B2 CsBr by r2SCAN0 => calculated smallest direct gap 6.77 eV, mass density 4.41 g/cm^3, decomposition energy (negative if stable) -308 meV atom⁻¹; vs experimental value: band gap 7.3 eV, density 4.43 g/cm³ (CsCl type)
CsCaBi (P4/nmm) by HSE => calculated energy gap 1.6 eV